Calculations on Ta₂SrPb₃Se₉ [No. 164] with r2SCAN yield an E_form of -0.72 eV/atom. With r2SCAN, we obtain for LiYBaSe₃ [No. 11] an E_form of -2.12 eV/atom. Calculations on TlAgS₂ [No. 166] with r2SCAN yield an E_form of -0.19 eV/atom. Calculations on RuCaO₄ [No. 141] with LDA (remark: doubtful: it includes the strain energy of another functional's geometry) yield an E_form of -1.87 eV/atom. Calculations on Co₃RhC [No. 221] with RPA@PBEsol (remark: doubtful: it includes the strain energy of another functional's geometry) yield an E_form of 0.29 eV/atom. With PET-MAD-S 1.6 (machine-learned potential), we obtain for Zn₅Ag [No. 140] an E_form of 0.08 eV/atom. Calculations on C9H5N [P-1] with rev-vdW-DF2 (remark: doubtful: it includes the strain energy of another functional's geometry) yield an E_form of 0.30 eV/atom. Calculations on CdAgCuSiSe₂Te₂ [No. 5] with PET-OMat-S (machine-learned potential) yield an E_form of -0.26 eV/atom. Calculations on Pt₃Zn₂ [No. 166] with PET-OMat-S (machine-learned potential) yield an E_form of -0.19 eV/atom. With HSE06, we obtain for Fr₂AsOF₅ [No. 107] an E_form of -2.41 eV/atom. With PET-OMat-S (machine-learned potential), we obtain for TiNiGe [P-62m] an E_form of -0.63 eV/atom. Calculations on C₂CuN₂Se₂ [No. 12] with rVV10 yield an E_form of 0.39 eV/atom. Calculations on Al₂Sr₂Se₅ [No. 46] with PBEsol yield an E_form of -1.31 eV/atom. Calculations on HgAg₂GeS₂Te₂ [No. 39] with PET-OMat-S (machine-learned potential) yield an E_form of -0.15 eV/atom. Calculations on SiH₃BrClF [No. 62] with r²SCAN+D3(BJ) yield an E_form of -0.63 eV/atom. With HSE06, we obtain for AlInLi₂SSe₃ [No. 1] an E_form of -1.16 eV/atom. Calculations on Pb₃MnO₈ [No. 166] with BEEF-vdW (remark: doubtful: it relaxed to a cell whose proportions differ from the given one's by over 8%) yield an E_form of -0.92 eV/atom. Calculations on Bi₂Sr₄S [No. 139] with PBEsol+D3 (remark: doubtful: it includes the strain energy of another functional's geometry) yield an E_form of -1.38 eV/atom. Calculations on TiNb2AlC3 [R3m] with PBEsol yield an E_form of -0.37 eV/atom. Calculations on VSrB₄ [No. 191] with SOGGA yield an E_form of -0.38 eV/atom. Measurements on InPd (Pm-3m) find a formation enthalpy of -122.8 kJ/mol, or -0.6364 eV/atom (powder, 320 K, liquid-tin solution calorimetry). Calculations on InPd [No. 12] with HSE06 yield an E_form of -0.69 eV/atom. Calculations on Mg₄CaBaAs₄ [No. 65] with LAK (remark: doubtful: it includes the strain energy of another functional's geometry) yield an E_form of -0.87 eV/atom. With BLYP+D3, we obtain for SnMgNa₂S₄ [No. 121] an E_form of -1.27 eV/atom. Calculations on Ti₂Si₂MoC₅ [No. 156] (P3m1 ordered phase, 12% dissimilar pairs) with revTPSS (remark: doubtful: it includes the strain energy of another functional's geometry) yield an E_form of 0.00 eV/atom. Calculations on LiNbRhTl [F-43m] with HSE06 yield an E_form of -0.30 eV/atom. With vdW-DF-cx, we obtain for In₂B₄PSb₅ [No. 156] (remark: doubtful: it includes the strain energy of another functional's geometry) an E_form of 0.33 eV/atom. Calculations on WRu8 [I4/mmm] with MACE-MPA-0 (machine-learned potential) yield an E_form of 0.09 eV/atom. Calculations on AlCuSe₂ [No. 84] with r2SCAN yield an E_form of -0.64 eV/atom. With SCAN+rVV10, we obtain for Co₇Fe [No. 187] (remark: doubtful: it includes the strain energy of another functional's geometry) an E_form of 0.02 eV/atom. With PET-OMat-S (machine-learned potential), we obtain for PdFeSb [No. 129] an E_form of -0.15 eV/atom. Calculations on ScMn2Ga4 [I4/mmm] with PBEsol yield an E_form of -0.35 eV/atom. With PET-OMat-S (machine-learned potential), we obtain for InCo4NiSe8 [F-43m] an E_form of -0.30 eV/atom.